DFT results

A two-dimensional crystal of Zr<sub>2</sub>Se<sub>3</sub>S was studied in MS2, where its electron affinity equals 5.2 eV. Within DFT (LDA), gallium monoselenide (space group P6<sub>3</sub>/mmc) ((11-20)-plane biaxial strain: +3%, cell clamped out of plane) is found to have a density of states within about 0.2 eV of the Fermi level of 0.291 states/eV per atom, an energy relative to the unstrained cell of 18.62 meV/atom and a mean in-plane stress, positive in tension of 4.965 GPa. Within B3LYP, chalcopyrite CGSe (space group I-42d) is found to have a theoretical smallest direct gap of 1.365 eV. Experimentally, it has a band gap of 1.68 eV (chalcopyrite). Within HSE06@PBE, a two-dimensional crystal of Al<sub>2</sub>TeSe is found to have a theoretical band gap of 2.3 eV. Within DFT-PBEsol, Zn<sub>2</sub>MgO<sub>3</sub> (space group I-4m2) is found to have a theoretical band gap of 1.4 eV. Measurements on Zn2MgO3 (alloy, P63mc) find a band gap of 3.99 eV (film, optical transmission). Ge2PbC3 (space group P3m1) was studied in MACE-MPA-0 (machine-learned potential) (remark: doubtful: it relaxed to a cell whose proportions differ from the given one's by over 8%; without LO-TO splitting), where its top optical phonon equals 985 cm-1. SnVS<sub>4</sub> (space group P3m1) ((0001) in-plane biaxial strain of -2.25%) was studied in MACE-MPA-0+D3(BJ) (machine-learned potential), where its energy relative to the unstrained cell equals 10.56 meV/atom and its mean in-plane stress, positive in tension equals -4.037 GPa. GeInSbS<sub>4</sub> (space group I-4m2) was studied in revTPSS, where its density of states within about 0.2 eV of the Fermi level equals 0.102 states/eV per atom. zinc-blende tantalum(IV) carbide (+2.25% [001]/[110] shear strain) was studied in DFT-PBEsol, where its mean distance to the nearest neighbour equals 2.069 Å, its shortest distance from C to its first shell of neighbours equals 2.069 Å and its longest distance from C to its first shell of neighbours equals 2.080 Å. Within AM05, W3Mo2 (space group Fmmm) (remark: doubtful: it includes the strain energy of another functional's geometry) is found to have an energy of formation of 0.0 eV/atom. Within DFT (LDA), MoWTa (space group Fmm2) ((001) in-plane biaxial strain of +0.8%) is found to have a volume of 16 Å³/atom. Within WC, Ga<sub>6</sub>P<sub>5</sub>As (space group P3m1) (+6.75% [0001]/[1-100] shear strain) is found to have an energy relative to the unstrained cell of 11.55 meV/atom and a shear stress of 2.600 GPa.